First-principles data

| crystal | space group | case | expt. | theory | result |
|---|---|---|---|---|---|
| (210) B2 RuGa surface | - | - | - | r2SCAN meta-GGA | workfunction 4.4 eV |
| Nb3Mn3GeSiB | P-6 | - | - | r2SCAN meta-GGA | ΔEf -0.5 eV/atom |
| cattierite (CoS2) | - | - | formation enthalpy = -152.1 kJ/mol (cubic, 298 K) | r²SCAN+rVV10 | ΔEf -0.5 eV/atom |
| cobalt iron germanide Co2FeGe | Cmcm | - | - | r2SCAN meta-GGA | computed energy band gap 0.0 eV |
| vanadium selenide VSe2 | Pa-3 | - | - | r²SCAN+D4 | modulus of rigidity 55 GPa; Young's modulus 133 GPa |
| cesium lutetium nickel oxide Cs5LuNi4O10 | I-4 | - | - | r2SCAN meta-GGA | volumetric mass density 5.46 g/cm^3; crystal binding energy relative to isolated atoms 4.28 eV/atom |
| yttrium gallium oxide YGa3O6 | I4_1/acd | - | - | r2SCAN meta-GGA | ΔEf -2.5 eV/atom |
| ZnGaAlAs2Se | P3m1 | - | - | HSE06 hybrid DFT | mean atomic volume 23 Å3/atom |
| zinc tin nitride ZnSnN2 | Pmc2_1 | - | - | HSE06 hybrid DFT | computed smallest direct gap 1.30 eV |
| NbFe6Ga3Al2 intermetallic | P2/m | - | - | r2SCAN meta-GGA | ΔEf -0.1 eV/atom |
| BeCN2 | I-4m2 | - | - | AFQMC on cohesion (against r²SCAN) | cohesive energy correction ΔE_coh from AFQMC -0.11 eV/atom |
| Cu5FeRh6O13 | P-6m2 | - | - | r²SCAN+U | K0 189 GPa |
| Co3Rh4Pt intermetallic | P6_3/mmc | - | - | r2SCAN meta-GGA | magnetization M 1.2 μ_B/atom |
| layered alpha-LiAlO2 | - | - | - | r2SCAN meta-GGA | modulus of rigidity 115 GPa; Young's modulus 278 GPa |
| CuSc2O4 | C2/c | - | - | r2SCAN meta-GGA | site magnetic moment (max.) 0.62 Bohr magnetons; net magnetization 0.00 T; ferromagnetic stabilization energy relative to the lowest competing magnetic order -4 meV per magnetic atom |
| hafnium tungsten nitride Hf3WN6 | R-3 | spin polarisation off | - | r2SCAN meta-GGA | ΔEf -1.5 eV/atom |
| SrW3 intermetallic | P2_1/m | - | - | r2SCAN meta-GGA | ΔEf 0.4 eV/atom |
| tantalum germanide Ta26Ge | Im-3m | spin polarisation off | - | r2SCAN meta-GGA | volumetric mass density 16.35 g/cm^3; crystal binding energy relative to isolated atoms 7.81 eV/atom; density of states at the Fermi energy 1.181 per eV per atom |
| iron palladium germanide FePd2Ge3 | Pnma | - | - | DFT (PBEsol) | modulus of rigidity 67 GPa; Young's modulus 176 GPa |
| strontium germanide SrGe4 | R-3m | (10-14) slab | - | r2SCAN meta-GGA | workfunction 4.0 eV |
| RbBaLuSeO6 | F-43m | - | - | r2SCAN meta-GGA | volumetric mass density 7.18 g/cm^3; energy above the lowest-energy combination of other phases 166 meV atom⁻¹; crystal binding energy relative to isolated atoms 4.86 eV/atom |
| zinc manganese oxide Zn3Mn5O8 | P6_3mc | - | - | r²SCAN+U | magnetization M 0.0 μ_B/atom |
| manganese iridium boride MnIrB | P-62m | - | - | r2SCAN meta-GGA | volumetric mass density 12.52 g/cm^3; energy above the lowest-energy combination of other phases 66 meV atom⁻¹; crystal binding energy relative to isolated atoms 5.89 eV/atom; density of states at the Fermi energy 0.39 per eV per atom |
| GeSb4Se4 | P3m1 | - | - | r²SCAN+D4 | mean atomic volume 28 Å3/atom |
| cubic SrF2 | Fm-3m | - | volume = 15.54 Å³/atom (diffraction) | r²SCAN+rVV10 | mean atomic volume 16 Å3/atom |
| copper hafnium oxide Cu4HfO4 | P2_1/c | - | - | r2SCAN meta-GGA | computed smallest direct gap 0.90 eV |
| ruthenium niobium oxide RuNb3O10 | I4/mmm | - | - | r2SCAN meta-GGA | ΔEf -2.4 eV/atom |
| tantalum cobalt arsenide TaCo2As3 | Pn-3m | - | - | r²SCAN+rVV10 | ΔEf -0.1 eV/atom |
| nickel scandium oxide NiSc2O4 | P-1 | - | - | r²SCAN+U | magnetization M 0.0 μ_B/atom |
| InGe3N3 | P2_1/c | - | - | r2SCAN meta-GGA | volumetric mass density 5.34 g/cm^3; energy above the lowest-energy combination of other phases 171 meV atom⁻¹; crystal binding energy relative to isolated atoms 4.01 eV/atom |
| Bi3O2S3 | I4/mmm | - | - | r²SCAN+D4 | magnetization M 0.0 μ_B/atom |
| SbAsS3 | P2_1/c | - | SbAsS3 (amorphous): optical gap = 1.87 eV (film, 298 K, indirect allowed Tauc fit, after 532 nm laser illumination, optical transmission) | HSE06 hybrid DFT | computed smallest direct gap 2.80 eV; computed Eg^SOC 2.67 eV |